Simulation summary

Within PBE, the (110) surface of L10 CoPt (P4/mmm, No. 123) (film thickness 5.7 Å) is found to have an average nearest-neighbour interatomic distance of 2.626 Å, an extent of the slab's atomic coordinates along the surface normal of 3.787 Å and a minimum interatomic distance of 2.603 Å.
Within SevenNet-l3i5 (machine-learned potential), PtPdCu2 (C2/m) is found to have a shear modulus (VRH average) of 56.61 GPa, a Young's modulus E in the Hill approximation of 153.5 GPa, a ν_VRH of 0.356, a longitudinal wave velocity of the polycrystalline aggregate of 4.447 km s⁻¹, a transverse wave speed c_T in a polycrystalline solid of 2.102 km s⁻¹ and a θ_D^el of 293.0 K.
Experimentally, Be2B (Fm-3m) has a formation enthalpy of -16.7 kcal/mol (298 K). antifluorite diberyllium boride was studied in r²SCAN (remark: doubtful: it includes the strain energy of another functional's geometry), where its heat of formation equals 0.1 eV atom⁻¹.
Within HSE06, vanadium incorporated on the Si sublattice (site 1 of 2) in rhombohedral MgZnSi2O6 (R3, No. 146) (sublattice concentration 1/8) (remark: doubtful) is found to have a calculated widest gap in the density of states around E_F of 3.257 eV.
Within RPBE, the (110) surface of zircon (ZrSiO4) (film thickness 9.4 Å) is found to have an E_surf of 1.0 J/m2.
BaFeO3 (Pm-3m) was studied in PBEsol, where its calculated E_gap equals 0.0 eV.
Within PBE, the Zr_La defect in tetragonal LaAl6 (P4/nbm, No. 125) (sublattice concentration 1/4) is found to have an electronic density of states near the Fermi level (within about 0.4 eV) of 0.311 states/eV per atom.
The (100) surface of tetragonal LiLaTiO4 (P4/nmm, No. 129) (film thickness 5.6 Å) was studied in HSE06+D3(BJ)-ATM, where its calculated E_g (direct) equals 3.494 eV.
Within PBEsol, monoclinic Al6AsP2Sb3 (Cm, No. 8) is found to have a bulk modulus of 64 GPa.
Within PBE, a (001) film of Cu (about 7 Å thick) is found to have an E_vac − E_F of 4.5 eV.
Within PET-OMat-S (machine-learned potential), the V_Fe^{0} defect in B2 CoFe (Pm-3m, No. 221) (32-atom supercell, Co-rich conditions) is found to have an E_form of 1.7 eV.
Experiment gives undoped CdSe (P63mc) a band gap of 1.7 eV (300 K). The O_i^{0} defect in cadmoselite (cadmium selenide) (36-atom host supercell) was studied in HSE06@PBE (remark: doubtful: the step to a band edge, which was taken from another method's bands, may not hold here), where its calculated widest gap in the density of states around E_F equals 1.500 eV and its calculated E_LUMO − E_HOMO equals 1.500 eV.
In the lab, GaTe0.5Se0.5 (alloy, monoclinic, C2/m) shows a band gap of 1.8 eV (nanostructure, photoluminescence). Within LDA, a freestanding sheet of rhombohedral Ga2TeSe (R3m, No. 160) (N = 3 layers) is found to have a calculated E_gap of 0.5 eV.
In experiments on undoped Sb2Se1.5Te1.5 (alloy), the optical gap is 0.09 eV (optical properties). A neutral Te-on-Se antisite (site 2 of 3) in Sb4Se3Te3 (P1) (30-atom cell) was studied in r2SCAN0, where its calculated widest gap in the density of states around E_F equals 1.230 eV and its calculated E_LUMO − E_HOMO equals 1.230 eV.
cubic Sc4AlRu3 (Im-3m, No. 229) was studied in PBE, where its transverse wave speed c_T in a polycrystalline solid equals 3.036 km s⁻¹ and its θ_D^el equals 391.4 K.
The (010) surface of monoclinic SnGeO4 (P21/c, No. 14) (film thickness 9.3 Å) was studied in PW91, where its electron affinity equals 6.4 eV.